First-principles data

formula  space group  system  method  remark  highest phonon wavenumber at q = 0 (without LO–TO splitting) [cm⁻¹]  expt.
Cd3BeS2Se2  Cmm2  -  PBEsol  without LO-TO splitting  482  -
ThAu2Al2  P4/nmm  -  PET-OMat-S (machine-learned potential)  without LO-TO splitting  332  -
SrS  Fm-3m  same cell size and shape as SrSe  rSCAN  without LO-TO splitting  141  unstrained SrS (NaCl type, Fm-3m): zone-centre TO phonon 194 cm⁻¹
Bi4PO4Cl  C2/m  -  PBEsol  without LO-TO splitting  487  -
Na2MgSn  P6_3/mmc  -  WC  without LO-TO splitting  257  -
InGaO3  R3c  -  LDA  without LO-TO splitting  648  -
CoPt2Ni  Pmmm  -  EAM (force field)  without LO-TO splitting  245  -
TaSiC2  P3m1  -  PET-OMat-S (machine-learned potential)  without LO-TO splitting  775  -
MnZn  Pm-3m  -  PET-OMat-S (machine-learned potential)  not the ground state; without LO-TO splitting  225  -
MnFe2  P-3m1  -  PBE  without LO-TO splitting  308  -
Al3NP2  P3m1  under biaxial strain of +3% in the (0001) plane  r²SCAN  without LO-TO splitting  690  -
PbSi4Ge5  I-4m2  -  PBE  without LO-TO splitting  378  -
CsCl-type MgLa  -  under biaxial strain of -3% in the (001) plane  PBE  without LO-TO splitting  200  -
BaPbZr2O6  I4mm  -  PBEsol  without LO-TO splitting  799  -
La2FeScO6  R-3  -  PBE  not the ground state; without LO-TO splitting  650  -
4H-ZnS  -  P63mc starting geometry (form 2)  PBE  without LO-TO splitting  325  ZnS (F-43m): highest zone-centre phonon 277 cm⁻¹ (Raman scattering at room temperature)
HfZr2N3  P-3m1  -  PET-OMat-S (machine-learned potential)  without LO-TO splitting  508  -
CdMg2Bi2  P-3m1  -  PET-OMat-S (machine-learned potential)  without LO-TO splitting  187  -
Be2RuPt  P4/mmm  pressurized to 4 GPa  r2SCAN+rVV10  without LO-TO splitting  516  -
CdI2-type PtSe2  -  under biaxial strain of -0.75% in the (0001) plane  PBE+D3(BJ)  without LO-TO splitting  218  -
Ge3Si3N8  P-6  -  PBEsol  without LO-TO splitting  977  -
LiZnP  F-43m  -2% biaxial strain in the (001) plane  PBEsol  without LO-TO splitting  401  unstrained LiZnP (F-43m): highest zone-centre phonon 363 cm⁻¹ (Raman scattering)
HfTaCSi  R3m  -  MACE-MPA-0 (machine-learned potential)  without LO-TO splitting  459  -
WMo2C3  P-6m2  -  PET-OMAD-S (machine-learned potential)  without LO-TO splitting  724  -
Cs2SiF6  Fm-3m  -  r²SCAN  without LO-TO splitting  719  highest zone-centre phonon 723 cm⁻¹ (powder, infrared absorption in Nujol mull)
Ba2MgTe3  P-6  -  PET-OMat-S (machine-learned potential)  without LO-TO splitting  278  -
Y2MgSe4  Fd-3m  -  MACE-MPA-0 (machine-learned potential)  without LO-TO splitting  224  -
LiBeAs  P4/nmm  under biaxial strain of +2.25% in the (110) plane  PBEsol+D3(BJ)  without LO-TO splitting  576  -
WZrS4  P-3m1  -  PBE+D3(BJ)  without LO-TO splitting  410  -
ZrRuPtSi2  I-4m2  -  PET-OMat-S (machine-learned potential)  without LO-TO splitting  532  -
Pb2ZnSe3  P3m1  -  MACE-MPA-0 (machine-learned potential)  without LO-TO splitting  187  -
Pb2NbSnO6  P4/mmm  -  SevenNet-0 (machine-learned potential)  without LO-TO splitting  624  -